Calculated properties

Formula  Symmetry  System  expt.  Theory  Remark  Result
orthorhombic Ir5Rh(110) slab  Amm2, #38  3.5 Å film  -  HSE06 hybrid DFT  -  DOS within ~0.2 eV of E_F 0.879 states/eV per atom
orthorhombic ordered PbS0.125Se0.875  Pmmm, #47  neutral S self-interstitial, 32-atom cell, from the pure elements  -  r2SCAN+rVV10  -  defect formation enthalpy ΔH_f 1.37 eV
orthorhombic dimolybdenum carbide(001) slab  Pnnm, #58  10.5 Å film  -  r2SCAN meta-GGA  -  DOS within ~0.2 eV of E_F 0.710 states/eV per atom
orthorhombic CrAsTe  Pca21, #29  -  -  r2SCAN meta-GGA  -  effective mass of electrons 1.37 m0
Ta2S3  P21/m  (110) surface, 11.4 Å film  -  r2SCAN+SOC  doubtful: the gap is so narrow that the bands may be crossed or inverted  computed minimum direct band gap 0.081 eV
monoclinic magnesium tungsten oxide  C2/c, #15  2D slab, 1 layer  bulk MgWO4 (wolframite, monoclinic, P2/c): band gap 4.06 eV  OFR2  -  computed band-gap energy 4.26 eV
orthorhombic GaAl5P3Sb3  Pmm2, #25  -  -  DD-RSH-CAM  -  computed largest energy gap near the Fermi level 0.824 eV; computed gap between the highest occupied and lowest unoccupied levels 0.824 eV
triclinic Cd4SiGe3P4As4  P1, #1  -  -  r2SCAN meta-GGA  -  m_h* (harmonic average over directions) 0.148 m0; mixing enthalpy with respect to Cc CdSiPAs and Cc CdGePAs 0.710 meV per atom
ZrNbAlC  P-6m2  neutral H interstitial, 32-atom cell  -  HSE06 hybrid DFT  -  DOS within ~0.4 eV of E_F 0.268 states/eV per atom
TaW3N4  C2  -  -  MACE-MPA-0 (machine-learned potential)  -  heat of formation -0.37 eV atom⁻¹
trigonal SrCu2Se2(11-20) slab  P-3m1, #164  6.2 Å film  -  HSE06 hybrid DFT  -  computed minimum direct band gap 1.882 eV
orthorhombic BaCaCdSb2(100) slab  Cmc21, #36  9.4 Å film  -  r2SCAN+D3(BJ)-ATM  -  E_vac − E_CBM 2.80 eV